DFT results

crystal; symmetry; method; result; observed
orthorhombic HfCuNaSe3; Pnma, orthorhombic; DFT (PBEsol); calculated band gap 0.29 eV; HfCuNaSe3 (P21/m): band gap = 1.3 eV (powder, diffuse reflectance)
cubic Cu2S (dicopper sulfide); Pn-3m, cubic; PET-MAD-S 1.6 (machine-learned potential); average volume per atom 19.9 A^3/atom; Cu2S (P43212): volume = 15.02 Å³/atom (diffraction)